formula	space group	case	method	remark	result	experimental value
Rb2PbCl4	C2/m	-	r2SCAN	-	mean atomic volume 32.4 Å^3/atom	-
RhGa2Al6	P-62m	-	SCAN	doubtful: it includes the strain energy of another functional's geometry	heat of formation -0.35 eV/atom	-
V2CS	P63/mmc	-	PBEsol	-	heat of formation -0.86 eV/atom	-
rhombohedral Al5 As3 In3 Sb5	R3m	at the lattice parameters of Ga₃Al₅As₃Sb₅	PBEsol	-	elastic constant C44 22.78 GPa; νH 0.347; polycrystalline longitudinal sound velocity 4.535 km/s; transverse sound velocity vt of the polycrystalline aggregate 2.197 km/s; θD from elastic constants 246.2 K	-
orthorhombic silver aluminum selenide	Pna2₁	-	HSE06	-	calculated minimum direct band gap 2.434 eV; reciprocal of the direction-averaged inverse hole effective mass 0.537 m_0	AgAlSe2 (I-42d): band gap = 2.55 eV
monoclinic C₄H₉As₇	P2₁/m	-	HSE06+D3(BJ)	doubtful	calculated minimum direct band gap 0.443 eV	-
Sc2CoRh3Sn2	Fmmm	+3% uniaxial strain along [100], other dimensions held	PBEsol	-	DOS within ~0.2 eV of EF 0.565 states/eV per atom; strain energy 8.879 meV/atom; uniaxial stress σ (positive in tension) 6.069 GPa	-
normal spinel magnesium orthotitanate	Fd-3m	-	PBEsol	-	D_calc 3.626 g/cm3; average nearest-neighbor distance ⟨dNN⟩ 1.908 angstrom; lattice constant a 8.377 angstrom; Ti-site bond length averaged over the 4 nearest neighbours 1.839 angstrom	density = 3.52 g/cm³ (single crystal, synthetic octahedral crystals, specific gravity), a = 8.45 Å (H1_1 (spinel type), diffraction)
monoclinic Ag1 Au1 O2 Pb1	C2/c	-	LAK	-	reciprocal of the direction-averaged inverse hole effective mass 0.610 m_0	-
Be3HgS4	P-43m	-	HLE17	-	electron band mass 0.27 m_0	-
Ta3Co7FeAl	P3m1	-	PBEsol	-	DOS within ~0.4 eV of EF 1.188 states/eV per atom; degree of spin polarisation around EF -5.88 %; maximum spin magnetic moment on a single atom 1.073 μB	-
ZrTiCo2	Fm-3m	-	EAM (force field)	without LO-TO splitting	top zone-centre optical mode 254 cm-1	-